Compound & Space group & Case & Method & Remark & Result & lab value \\
\hline
CoCu$_{2}$ & P$\bar{3}$m1, trigonal & (11$\bar{2}$0) slab, 5.0-Å-thick slab & DFT-PBEsol & - & electronic density of states near the Fermi level (within about 0.2 eV) 0.784 states/eV per atom; spin polarization near the Fermi level -49.62 %; largest atomic spin magnetic moment 1.812 Bohr magnetons & - \\
ZnSiO3 & C2/m & (100) surface, 11.8 Å film & DFT (LDA) & - & IP 6.76 eV & - \\
L12-ordered Au$_{3}$Cu & - & (111) slab, 9.2-Å-thick slab & RPBE & doubtful: it includes the strain energy of another functional's geometry & γ$_{surf}$ 0.46 J m-2 & - \\
CdZn3S2Se2 & Cm & under +2.4% of biaxial strain in the (11-20) plane (on the ordered crystal's own axes) & DFT (LDA) & - & calculated widest gap in the density of states around E$_{F}$ 0.781 eV; calculated E$_{gap}$ (HOMO-LUMO) 0.781 eV & - \\
aluminum antimonide (AlSb) & F$\bar{4}$3m, cubic & (110) slab, 15.4-Å-thick slab & DFT (LDA) & - & γ$_{surf}$ 0.73 J m-2 & - \\
PS$_{11}$Se$_{12}$W$_{12}$ & - & two-dimensional structure & DFT-PBEsol & doubtful & E$_{vac}$ − E$_{CBM}$ 4.97 eV & - \\
monoclinic gallium telluride & C2/m, monoclinic & two-dimensional structure, 2 monolayers & HSE06@PBE & - & calculated E$_{g}$ 1.78 eV & GaTe (C2/m): band gap = 1.67 eV (nanostructure, 4 layers, room-temperature photoluminescence peak) \\
Al$_{3}$As$_{4}$In$_{2}$Sb & R3m, rhombohedral & - & DFT-PBE & - & V/N 27.2 Å^3/atom & - \\
Zr2SnGeO8 & I-42m & - & DFT (r2SCAN) & - & electron effective mass m* 0.47 m_0 & - \\
MoSeS & P-3m1 & neutral S interstitial, 36-atom cell & SCAN & - & calculated widest gap in the density of states around E$_{F}$ 0.343 eV; calculated E$_{gap}$ (HOMO-LUMO) 0.343 eV & MoSeS (P3m1): band gap = 1.96 eV (film, 1 layer, 13 K, scanning tunnelling spectroscopy) \\
SrMg2N2 & P-3m1 & (11-20) surface, 3.6 Å film & rSCAN & - & E$_{vac}$ − E$_{CBM}$ 2.57 eV & - \\
gamma-MoC & P-6m2 & (11-20) surface, 8.7 Å film & DFT-PBEsol & - & electronic density of states near the Fermi level (within about 0.2 eV) 0.463 states/eV per atom & - \\